DyFe₂O₆ (P-31m) by HSE06 hybrid DFT -> net magnetic moment 0.00 μB per atom
Hg₂Mn₂S₃Te (Pm) by optPBE-vdW -> net magnetic moment 0.00 μB per atom
CrCu₂ScN (P4/mmm) by HSE06 hybrid DFT (remark: doubtful: a reported test of magnetic order or of stability may not show what is said of it) -> net magnetic moment 0.57 μB per atom
Na₂InRhCl₆ (R3), on the lattice of Na2LiRhCl6 by HSE06 hybrid DFT -> net magnetic moment 0.20 μB per atom
γ′-TiCo₃, -2.4% biaxial strain in the (111) plane by r2SCAN meta-GGA (remark: doubtful) -> net magnetic moment 0.69 μB per atom
Ti₂PdAl₃ (R-3m) by r²SCAN+D3(BJ) -> net magnetic moment 0.38 μB per atom
LaMnSi (P4/nmm) by rSCAN -> net magnetic moment 0.66 μB per atom [measured: saturation moment per atom = 0.08 μB (PbFCl type)]
Pt8NiAu (P4/m) by SCAN (remark: doubtful) -> net magnetic moment 0.21 μB per atom
cubic BaFeO3 (Pm-3m) by rSCAN -> net magnetic moment 0.80 μB per atom [measured: saturation moment per atom = 0.7 μB (cubic perovskite, powder, in a saturating field, magnetisation)]
Fe₂Zn₂OTe₃ (C222) by r2SCAN meta-GGA (remark: doubtful: it relaxed to a cell whose proportions differ from the given one's by over 8%) -> net magnetic moment 0.00 μB per atom
Sc₃CoIn₂ (P4/mmm), +1.2% biaxial strain in the (110) plane by PBEsol+SOC -> net magnetic moment 0.05 μB per atom
Hf2ZrVN4 (Pmmm) by DFT (PBEsol) -> net magnetic moment 0.14 μB per atom
ZrTaCoSi₂ (F222) by PBEsol+SOC -> net magnetic moment 0.31 μB per atom
FeRhAl₂ (P4/mmm) by TPSS -> net magnetic moment 0.08 μB per atom
CoVO3 (R-3) by PBEsol+SOC (remark: doubtful) -> net magnetic moment 0.40 μB per atom
Fe₃Pt₃Sb₂As (P-6), on the lattice of Fe3Ni3Sb2As by MS0 -> net magnetic moment 0.81 μB per atom
MnFe₂Ga₃ (Cmmm) by DFT-LDA -> net magnetic moment 0.00 μB per atom
HfV3O8 (Immm) by HSE06 hybrid DFT -> net magnetic moment 0.25 μB per atom
WCo₄Al₃ (I4/mmm), on the lattice of WRu4Al3 by r2SCAN meta-GGA -> net magnetic moment 0.40 μB per atom
LuCo4Au (F-43m) by optB86b-vdW+SOC -> net magnetic moment 0.92 μB per atom
MoTeS₄ (P2/m), +3% biaxial strain in the (100) plane by r2SCAN meta-GGA -> net magnetic moment 0.33 μB per atom
Rb2TaMnF6 (Fm-3m) by DFT (PBEsol) (remark: doubtful: a reported test of magnetic order or of stability may not show what is said of it) -> net magnetic moment 0.21 μB per atom
MnVCo₆Si₄ (C2/m), on the lattice of MnVCo6Ga4 by optB86b-vdW -> net magnetic moment 0.81 μB per atom
CoPdAg₂In (P3m1) by r2SCAN meta-GGA -> net magnetic moment 0.42 μB per atom
Ni3Sn-type Ni₃In, +4.5% biaxial strain in the (11-20) plane by WC -> net magnetic moment 0.13 μB per atom
TbSCl (P4/nmm) by r2SCAN meta-GGA -> net magnetic moment 2.00 μB per atom
VF₂Cl₂ (P2/c) by r2SCAN meta-GGA -> net magnetic moment 0.20 μB per atom
Bi₂RuAlO₆ (R-3) by DFT-LDA -> net magnetic moment 0.10 μB per atom
Mn₈FeCoGa₂ (P-1) by DFT (PBEsol) (remark: doubtful) -> net magnetic moment 0.44 μB per atom
L12 CrPt₃ (Pm-3m), +0.75% biaxial strain in the (110) plane by DFT (PBEsol) -> net magnetic moment 0.66 μB per atom [measured: unstrained CrPt3 (Cu3Au type, Pm-3m): saturation moment per atom = 0.545 μB (0 K, ordered state)]
VPd3 (Pm-3m), +2.25% uniaxial strain along [111], other dimensions held by HISS (remark: not the ground state) -> net magnetic moment 0.79 μB per atom
MoRu3Co2 (P-6m2) by DFT (PBEsol) -> net magnetic moment 0.38 μB per atom